Simulation summary

| crystal | space group | system | functional | remark | result | experiment |
|---|---|---|---|---|---|---|
| Si5 Te6 | #12 | - | r2SCAN meta-GGA | - | density of states within about 0.4 eV of the Fermi level 0.383 states/eV per atom | - |
| Ca5 Li3 Pt3 Sr1 | #8 | at 0.5 GPa | DFT (PBEsol) | doubtful: the average over energy may be far from the value at the Fermi level itself, and can even change the other way | density of states within about 0.4 eV of the Fermi level 0.546 states/eV per atom | - |
| Al1 Ga1 O1 Sc6 | #131 | - | optB88-vdW | - | density of states within about 0.4 eV of the Fermi level 1.010 states/eV per atom | - |
| dititanium trioxide | #206 | on the lattice of Mn2O3 | DFT-LDA | - | density of states within about 0.4 eV of the Fermi level 0.832 states/eV per atom; spin polarisation near the Fermi level 3.75 %; largest spin moment on one atom 0.362 μB | - |
| Co3 U1 | #166 | - | PBEsol+SOC | - | density of states within about 0.4 eV of the Fermi level 1.693 states/eV per atom | - |
| Ag6 Al1 Mg8 Sn1 | #139 | - | DFT (PBEsol) | - | density of states within about 0.4 eV of the Fermi level 0.307 states/eV per atom | - |
| Pt4 Si4 Ti1 Zr2 | #71 | - | DFT (PBEsol) | - | density of states within about 0.4 eV of the Fermi level 0.397 states/eV per atom | - |
| Ba1 Ge2 Mn2 | #139 | spins alternating (001) planes | vdW-DF2 | - | density of states within about 0.4 eV of the Fermi level 0.777 states/eV per atom; largest spin moment on one atom 2.388 μB; energy relative to the ferromagnetic start -6.41 meV per Mn atom | Ba1 Ge2 Mn2 (I4/mmm): ordered moment 3.6 μB (for Mn, 2 K, neutron diffraction) |
| Mo3 Se4 Ta1 Te4 | #6 | - | HSE06 hybrid DFT | - | density of states within about 0.4 eV of the Fermi level 0.290 states/eV per atom | - |
| dichromium carbide | #70 | -4.5% biaxial strain in the (001) plane, other dimensions held | DFT (PBEsol) | - | density of states within about 0.4 eV of the Fermi level 0.678 states/eV per atom; energy relative to the unstrained cell 105.6 meV/atom; mean in-plane stress, positive in tension -47.16 GPa | - |
| C3 Ge7 Si6 | #160 | at 3 GPa | GFN1-xTB (tight binding) | - | density of states within about 0.4 eV of the Fermi level 0.116 states/eV per atom | - |
| Ag4 Lu1 O8 Y1 | #82 | - | optPBE-vdW | - | density of states within about 0.4 eV of the Fermi level 0.532 states/eV per atom | - |
| NbSn4 | I-42m | on the lattice of VSn4 | DFT (PBEsol) | - | density of states within about 0.4 eV of the Fermi level 0.631 states/eV per atom | - |
| CoIrAl | F-43m | spins up-up-down | DFT (PBEsol) | - | density of states within about 0.4 eV of the Fermi level 1.084 states/eV per atom; spin polarisation near the Fermi level -12.46 %; largest spin moment on one atom 1.684 μB | - |
| Ir7 Pb6 Y4 | #229 | +1% uniaxial strain along [001] | r²SCAN+SOC | - | density of states within about 0.4 eV of the Fermi level 0.401 states/eV per atom | - |
| S1 Se1 Si2 Y4 | #160 | - | DFT (PBEsol) | - | density of states within about 0.4 eV of the Fermi level 0.479 states/eV per atom | - |
| Ag1 Cu1 Ni12 Rh2 | #65 | - | r2SCAN meta-GGA | - | density of states within about 0.4 eV of the Fermi level 1.083 states/eV per atom; spin polarisation near the Fermi level -68.74 %; largest spin moment on one atom 0.787 μB | - |
| Al1 Co7 Ni1 Ta3 | #156 | - | HSE06 hybrid DFT | - | density of states within about 0.4 eV of the Fermi level 0.383 states/eV per atom; spin polarisation near the Fermi level -0.78 %; largest spin moment on one atom 2.101 μB | - |
| Sr3RuS6 | R-3c | - | AM05 | - | density of states within about 0.4 eV of the Fermi level 0.744 states/eV per atom | - |
| Co3Pt5 | Cmmm | spins alternating (100) planes | r2SCAN meta-GGA | - | density of states within about 0.4 eV of the Fermi level 0.776 states/eV per atom; largest spin moment on one atom 2.280 μB | - |
| C6 Ti2 V3 W1 | #164 | on the lattice of Ta3WTi2C6 | optB86b-vdW | - | density of states within about 0.4 eV of the Fermi level 0.540 states/eV per atom | - |
| Ba3 Fe2 O9 Pb1 | #164 | - | DFT (PBEsol) | not the ground state | density of states within about 0.4 eV of the Fermi level 0.287 states/eV per atom; spin polarisation near the Fermi level -26.69 %; largest spin moment on one atom 2.811 μB | - |
| Mn1 Pd1 | #123 | +1.5% uniaxial strain along [001] | DFT-LDA | - | density of states within about 0.4 eV of the Fermi level 0.605 states/eV per atom; largest spin moment on one atom 3.669 μB | unstrained Mn1 Pd1 (CuAuI type, P4/mmm): ordered moment 4.4 μB (for Mn, 298 K, neutron diffraction) |
| C4N5Se3 | P-1 | - | rVV10 | - | density of states within about 0.4 eV of the Fermi level 0.188 states/eV per atom | - |
| spinel MgNi2O4 | - | - | r2SCAN meta-GGA | - | density of states within about 0.4 eV of the Fermi level 0.456 states/eV per atom; spin polarisation near the Fermi level 99.95 %; largest spin moment on one atom 0.956 μB | - |
| Co9 Ga2 Zn1 | #123 | at 12 GPa | GAM | - | density of states within about 0.4 eV of the Fermi level 1.401 states/eV per atom; spin polarisation near the Fermi level -83.07 %; largest spin moment on one atom 1.671 μB | - |
| CrPt | Pmma | -3% biaxial strain in the (001) plane, other dimensions held | DFT (PBEsol) | - | density of states within about 0.4 eV of the Fermi level 0.777 states/eV per atom; largest spin moment on one atom 1.010 μB; energy relative to the unstrained cell 48.80 meV/atom; mean in-plane stress, positive in tension -21.38 GPa | unstrained CrPt (CuAuI type, P4/mmm): ordered moment 2.24 μB (for Cr, 300 K, atomically ordered) |
| Ba1 Zn2 | #74 | - | WC | - | density of states within about 0.4 eV of the Fermi level 0.687 states/eV per atom | - |
| Os2Au5Si | Pbam | on the lattice of Fe2Au5Si | DFT (PBEsol) | - | density of states within about 0.4 eV of the Fermi level 0.628 states/eV per atom | - |
| Ga3 In1 La4 Zn4 | #6 | - | HSE06 hybrid DFT | - | density of states within about 0.4 eV of the Fermi level 0.432 states/eV per atom | - |
| Mn2Pt10AsP | I4/mmm | spins ferromagnetic | HSE06 hybrid DFT | - | density of states within about 0.4 eV of the Fermi level 0.325 states/eV per atom; spin polarisation near the Fermi level 9.91 %; largest spin moment on one atom 4.470 μB | - |
| Co1 Ga8 Y2 | #123 | - | r2SCAN meta-GGA | - | density of states within about 0.4 eV of the Fermi level 0.324 states/eV per atom | - |